Computed values

When SrAl4O7 (C2/c) is calculated with PBEsol, the unit-cell parameter a is 13.09 angstrom, the lattice parameter b is 9.050 angstrom, the unit-cell edge length c is 5.549 angstrom, the ρ is 3.241 g/cm³, the mean nearest-neighbor separation is 1.814 angstrom and the β (conventional cell) is 106.6 °. Experiment gives SrAl4O7 (C2/c) a = 13.039, b = 9.011, c = 5.536 Å (crystal structure refinement, on the paper's own axes). Experiment gives SrAl4O7 (β, orthorhombic, Cmme) a density of 4.84 g/cm³ (single crystal, X-ray density, phase prepared at high pressure).
When TaMn6Al3As3 (P-6m2) is calculated with PBEsol, the E_f is -0.2 eV/atom.